{"formula": "KNiAlF6", "sg": "Imma", "xc": "PBE+U", "ΔEf [eV/atom]": -3.2}
{"formula": "zinc metatitanate (ZnTiO₃)", "sg": "Pna2₁", "xc": "DFT (r2SCAN)", "remark": "without LO-TO splitting", "ω_max(Γ) [cm-1]": 777}
{"formula": "SiH", "sg": "P3̄m1", "case": "(0001) in-plane biaxial strain of -2%", "xc": "r2SCAN+D3(BJ)", "unit cell dimension a [Å]": 3.783, "calculated density [g/cc]": 1.549, "mean nearest-neighbour distance [Å]": 1.487, "shortest H–neighbor distance in the first coordination shell [Å]": 1.487, "first-shell H bond distance (max.) [Å]": 1.487, "experimental value": "unstrained SiH (P-3m1): a = 3.83, c = 5.4 Å (diffraction)"}
{"formula": "Zr₆CN₅", "sg": "P3̄m1", "xc": "PET-MAD-S 1.6 (machine-learned potential)", "K0 [GPa]": 212}